Computed values

Al2Ga3InN6 (space group C222, no. 21), neutral In on the Ga site (In_Ga) (site 2 of 2), 24 atoms per supercell | evGW@r2SCAN | calculated largest gap near EF 3.244 eV | calculated ε(lowest unoccupied) − ε(highest occupied) 3.244 eV
ordered Mg0.25Cd0.75S0.25Se0.75 (space group Cm, no. 8) | hybrid DFT (HSE06) | calculated largest gap near EF 2.020 eV | calculated ε(lowest unoccupied) − ε(highest occupied) 2.020 eV
Sn3HfS6Se2 (space group C2/m, no. 12), As incorporated on the S sublattice (As_S) (next to 3 Sn), on 1 of 12 sublattice sites | DSH | calculated largest gap near EF 0.648 eV | calculated ε(lowest unoccupied) − ε(highest occupied) 0.648 eV | cell spin magnetic moment 1 Bohr magnetons | highest spin moment of any atom 0.403 Bohr magnetons
monoclinic lithium barium orthophosphate | DD-RSH-CAM | calculated largest gap near EF 8.848 eV | calculated ε(lowest unoccupied) − ε(highest occupied) 8.848 eV
ordered K0.5Na0.5HgBr3 (space group R-3, no. 148), neutral Br vacancy (V_Br), 40 atoms per supercell | DFT (r2SCAN) | calculated largest gap near EF 1.413 eV | calculated ε(lowest unoccupied) − ε(highest occupied) 0.538 eV
CuBSSe (space group I212121), neutral Cu vacancy, 32-atom cell | DFT-PBEsol | calculated largest gap near EF 1.674 eV | calculated ε(lowest unoccupied) − ε(highest occupied) 0.000 eV
stannite Cu2CdSnSe4 (space group I-42m), As substituting for Se, 1 in 16 | hybrid DFT (HSE06) | calculated largest gap near EF 0.393 eV | calculated ε(lowest unoccupied) − ε(highest occupied) 0.000 eV [experimental value: undoped Cu2CdSnSe4 (tetragonal, I-42m): band gap = 0.96 eV]
HgAgPS4 (space group Pc, no. 7) | hybrid DFT (HSE06) | calculated largest gap near EF 2.572 eV | calculated ε(lowest unoccupied) − ε(highest occupied) 2.572 eV [experimental value: band gap = 2.63 eV (optical band gap)]
PtSn2S5Se, neutral Sn vacancy (V_Sn) (next to 6 S) in a sheet, 27 atoms per supercell | EV93 | calculated largest gap near EF 0.929 eV | calculated ε(lowest unoccupied) − ε(highest occupied) 0.929 eV
chalcopyrite-type CuPN2 | HISS | calculated largest gap near EF 4.092 eV | calculated ε(lowest unoccupied) − ε(highest occupied) 4.092 eV
GaAl3N3P (space group Amm2), neutral P vacancy, 64-atom cell | CAM-B3LYP | calculated largest gap near EF 2.995 eV | calculated ε(lowest unoccupied) − ε(highest occupied) 2.995 eV | cell spin magnetic moment 1 Bohr magnetons | highest spin moment of any atom 0.042 Bohr magnetons
Pb7S2Se3Te2 (space group P-1, no. 2), Bi incorporated on the Se sublattice (Bi_Se) (site 1 of 2), on 1 of 6 sublattice sites | hybrid DFT (HSE06) | calculated largest gap near EF 0.661 eV | calculated ε(lowest unoccupied) − ε(highest occupied) 0.000 eV